Calculations on tetragonal GaLiSe2 (P-4m2) with PBEsol yield a volume of 22.7 Å³/atom. When GaLiSe2 (Pna21) is measured, the volume is 22.98 Å³/atom (diffraction).

Calculations on Hg6S5Se (P31m) with PET-OMat-S (machine-learned potential) yield a volume of 27.6 Å³/atom.

Calculations on rhombohedral CrF6Rb (R-3) (biaxial ε∥ = -2.4%, (0001) plane) with PBEsol yield a volume of 14.8 Å³/atom.

Calculations on trigonal HfS4Sn (P3m1) (biaxial ε∥ = -0.75%, (0001) plane) with r²SCAN+D3(BJ) yield a volume of 22.5 Å³/atom.

Calculations on rhombohedral MnS8Ta3 (R-3m) with rVV10 yield a volume of 19.9 Å³/atom.

Calculations on monoclinic AlGaIn3N5 (Cm) with HSE06 yield a volume of 13.5 Å³/atom.

With mBEEF, we obtain for monoclinic Be2PSb3Si2 (C2) a volume of 22.1 Å³/atom.

With r2SCAN, we obtain for orthorhombic Al3PtRhRu (Amm2) (biaxial ε∥ = -1.5%, (001) plane) a volume of 13.2 Å³/atom.

Calculations on trigonal N3Sn2Y (P-3m1) with PET-OMat-S (machine-learned potential) yield a volume of 14.7 Å³/atom.

With WC, we obtain for cubic CdMg3O4 (P-43m) a volume of 13.1 Å³/atom.

Calculations on Pb2Fe2OS2F2 (I4/mmm) (at 4 GPa) with HISS yield a volume of 16.0 Å³/atom.

With MS-B86bl, we obtain for tetragonal Ni2P2Zr (I4/mmm) (biaxial ε∥ = -1%, (100) plane) a volume of 12.7 Å³/atom.

Calculations on tetragonal Pd2Ta (I4/mmm) with PET-OMAD-S (machine-learned potential) yield a volume of 15.5 Å³/atom. In the lab, Pd2Ta (Immm) shows a volume of 15.36 Å³/atom (diffraction).

With PET-OMat-S (machine-learned potential), we obtain for hexagonal As2AuBa2Li (P-6m2) (biaxial ε∥ = +2%, (10-10) plane) a volume of 28.8 Å³/atom.

Calculations on hexagonal InNi6Sn (P-6m2) with r²SCAN+SOC yield a volume of 12.6 Å³/atom.

Calculations on orthorhombic SiSn3 (Pmma) with PBEsol yield a volume of 30.7 Å³/atom.

With OFR2, we obtain for LaMg6Al2 (P4/mmm) a volume of 22.9 Å³/atom.

With HSE06, we obtain for MnFe2Si (Fm-3m) (+0.75% uniaxial strain along [001]) (remark: doubtful) a volume of 12.1 Å³/atom. Experiment gives unstrained MnFe2Si (Fm-3m) a volume of 10.92 Å³/atom (diffraction).

With PBEsol, we obtain for orthorhombic GaIn4Sb5 (Imm2) (biaxial ε∥ = -1.2%, (001) plane) a volume of 33.0 Å³/atom.

Calculations on monoclinic Cu2S3TeV (Cm) (biaxial ε∥ = +0.75%, (001) plane) with vdW-DF-cx yield a volume of 21.8 Å³/atom.

Calculations on tetragonal Ag2MgS4Si (I-42m) with SCAN+rVV10 yield a volume of 21.2 Å³/atom.

Calculations on tetragonal Cu2NiTa (P4/mmm) with r2SCAN yield a volume of 12.8 Å³/atom.

Calculations on rhombohedral CaI2 (R-3m) with r²SCAN+D3(BJ) yield a volume of 40.6 Å³/atom.

Calculations on hexagonal AgCs3Te (P63/m) (-0.5% [0001] uniaxial strain) with SevenNet-0 (machine-learned potential) yield a volume of 50.3 Å³/atom.

With HSE06, we obtain for orthorhombic Si3Sn5 (Amm2) a volume of 28.9 Å³/atom.

Calculations on tetragonal C4CaSe4 (I41/amd) with PBEsol yield a volume of 26.7 Å³/atom.

With PBEsol, we obtain for trigonal IPSr2 (P-3m1) a volume of 33.9 Å³/atom.

With PET-MAD-S 1.6 (machine-learned potential), we obtain for monoclinic LiNaSe3Zr (C2/m) (biaxial ε∥ = -1.6%, (001) plane) a volume of 21.9 Å³/atom.

With PBEsol, we obtain for monoclinic HfScZr3 (Cm) (biaxial ε∥ = +2.4%, (001) plane) a volume of 22.6 Å³/atom.

With PBEsol, we obtain for PtCu4 (I4/m) a volume of 12.2 Å³/atom.

With LDA, we obtain for tetragonal CuIn4Ni2 (I4/mmm) a volume of 16.6 Å³/atom.

With PBEsol, we obtain for tetragonal CaCd3Mg2 (P4/mmm) a volume of 22.5 Å³/atom.